[GGA-PBEsol] hexagonal close-packed Zn: single-crystal elastic constant C33 = 79.6 GPa, single-crystal elastic constant C44 = 44.5 GPa, single-crystal elastic constant C66 = 70.7 GPa [experiment: C33 63.47 GPa (single crystal, 295 K), C44 40.01 GPa (hexagonal close-packed, single crystal, shear modulus in slip system, equal to 1/s44), C66 63.6 GPa (hcp, 295 K)]
[rev-vdW-DF2] rutile-type MnF2: single-crystal elastic constant C33 = 155 GPa, single-crystal elastic constant C44 = 25.8 GPa, single-crystal elastic constant C66 = 65.7 GPa [experiment: C33 165.3 GPa (295 K, average of earlier room-temperature measurements), C44 32.01 GPa (single crystal, 200 K, ultrasonic velocity), C66 72.08 GPa (rutile, single crystal, 300 K, ultrasonic velocity)]
[GGA-PBE] zircon-type LuPO4 (I41/amd): single-crystal elastic constant C33 = 360 GPa, single-crystal elastic constant C44 = 76.4 GPa, single-crystal elastic constant C66 = 23.0 GPa [experiment: C33 382 GPa (Brillouin scattering), C44 84.6 GPa (Brillouin scattering), C66 21.7 GPa (Brillouin scattering)]
[optB86b-vdW] rock-salt YbAs: single-crystal elastic constant C33 = 160 GPa, single-crystal elastic constant C44 = 17.6 GPa, single-crystal elastic constant C66 = 17.6 GPa [experiment: C44 47 GPa (NaCl structure, single crystal, Brillouin scattering)]